DFT results

Cl$_6$Li$_2$Os (R-3, no. 148) by DFT-PBEsol (remark: doubtful: it includes the strain energy of another functional's geometry) -> heat of formation -1.1 eV atom⁻¹
Mo$_3$NiTa$_2$ (R-3m, no. 166), on the lattice of Ta2V3Ni by DFT-r2SCAN -> ρλ figure of merit for c-axis transport 9.536 10⁻¹⁶ Ω m²
ordered In$_{0.5}$Al$_{0.5}$P (P-4m2, no. 115), +1% biaxial strain in the (001) plane by PET-OMat-S+D3(BJ) (machine-learned potential) -> energy relative to the unstrained structure 1.429 meV per atom, average in-plane stress (tensile positive) 1.013 GPa
BaCaAg4Sn4 (Cmmm) by MACE-MPA-0 (machine-learned potential) -> heat of formation -0.3 eV atom⁻¹
SrSi2-type barium disilicide, +0.5% uniaxial strain along [001] by DFT-PBEsol (remark: without LO-TO splitting) -> maximum zone-center phonon frequency (no LO-TO splitting) 368 cm-1 [experiment: BaSi2 (orthorhombic, Pnma): highest zone-centre phonon 486 cm⁻¹ (film, Raman microscopy)]
MnMo$_2$Ti (F-43m, no. 216) by MACE-MPA-0 (machine-learned potential) -> average volume per atom 15 Å3/atom
MgPd$_6$Y (P4/mmm, no. 123), on the lattice of CaMgPd6 by DFT-r2SCAN -> theoretical band gap 0.0 eV
AlNbO4 (Pnc2) by DFT-PBEsol (remark: doubtful) -> CBM effective mass 3.02 m0
BIn$_3$N$_4$ (P-43m, no. 215) by PET-OMat-S (machine-learned potential) -> transverse wave speed c$_T$ in a polycrystalline solid 3.423 km/s, θ$_D$ from elastic constants 485.1 K
Sn2NbS3Se3 (P3m1), at 2 GPa by optB88-vdW -> DOS within ~0.2 eV of E$_F$ 0.317 states/eV per atom
K2Li3I5 (C2/m) by MACE-MPA-0+D3(BJ) (machine-learned potential) -> frequency of the lowest Γ-point optical mode (negative values denote imaginary frequencies) 33.27 cm-1
W2RuPt (I4/mmm) by DFT-r2SCAN -> average volume per atom 15 Å3/atom
O$_7$Si$_2$TaZr (C2, no. 5) by DFT (LDA) (remark: doubtful: a missing or small moment may come from starting with too little spin, or none) -> DOS within ~0.4 eV of E$_F$ 0.256 states/eV per atom
ZrAgSi (P-6m2) by PET-OMAD-S (machine-learned potential) (remark: without LO-TO splitting) -> maximum zone-center phonon frequency (no LO-TO splitting) 342 cm-1
CuAsS (P-3m1), on the lattice of CuAsSe by DFT-HSE06 (remark: without LO-TO splitting) -> maximum zone-center phonon frequency (no LO-TO splitting) 432 cm-1
NRuW (Imma, no. 74) by DFT-HSE06 -> theoretical band gap 0.0 eV
HfTi4S10 (C2/m), +0.8% biaxial strain in the (001) plane by rVV10 (remark: without LO-TO splitting) -> maximum zone-center phonon frequency (no LO-TO splitting) 347 cm-1
LaSn2Ge2 (P-3m1) by DFT-PBEsol -> heat of formation -0.3 eV atom⁻¹
Ag$_2$CdSe$_2$SiTe$_2$ (C2, no. 5) by DFT-PBEsol -> harmonic average of the effective mass of holes over crystal directions 0.333 m0, Hill shear modulus 14.92 GPa, polycrystalline Young's modulus (Hill) 40.62 GPa, maximum phonon frequency at Γ (simulation cell) 384.8 cm-1, Poisson's ratio from the Hill-averaged bulk and shear moduli 0.361, isotropic aggregate V$_P$ 3.442 km/s
InRh2Si (P4/mmm) by DFT-PBEsol -> B$_0$ 193 GPa
Zn2HgGe3As6 (C2) by WC -> heat of formation 0.0 eV atom⁻¹
SrNiAgGa (R3m), on the lattice of SrNiCuGa by MACE-MPA-0 (machine-learned potential) -> frequency of the lowest Γ-point optical mode (negative values denote imaginary frequencies) 83.04 cm-1
ZrTiGe2 (P2/m) by PET-OMat-S (machine-learned potential) (remark: without LO-TO splitting) -> maximum zone-center phonon frequency (no LO-TO splitting) 276 cm-1
O$_5$PbTi$_2$ (C2, no. 5) by MACE-MPA-0 (machine-learned potential) (remark: without LO-TO splitting) -> maximum zone-center phonon frequency (no LO-TO splitting) 791 cm-1
BiO$_6$SbZn$_2$ (R-3, no. 148) by SCAN+rVV10 -> CBM effective mass 0.34 m0
Sc3Pb (P63/mmc) by DFT-r2SCAN -> frequency of the lowest Γ-point optical mode (negative values denote imaginary frequencies) 76.31 cm-1
CuGa$_3$Ni$_2$ (P-3m1, no. 164) by DFT-HSE06 -> average volume per atom 12 Å3/atom
paramontroseite vanadium dioxide (Pnma, no. 62) by DFT-r2SCAN (remark: without LO-TO splitting) -> maximum zone-center phonon frequency (no LO-TO splitting) 611 cm-1 [experiment: VO2 (low-temperature phase, P21/c): highest zone-centre phonon 710 cm⁻¹ (infrared-active, E perpendicular to a_m, infrared spectroscopy)]
S$_4$Se$_2$Zr$_3$ (P3m1, no. 156) by HISS -> theoretical band gap 1.6 eV
Al2AsSbO8 (Cmmm) by DFT-HSE06 -> average volume per atom 10 Å3/atom
La$_2$S$_2$Se (Immm, no. 71) by DFT-r2SCAN -> theoretical band gap 2.5 eV
BaPtZn$_2$ (R-3m, no. 166) by DFT-PBEsol -> heat of formation -0.5 eV atom⁻¹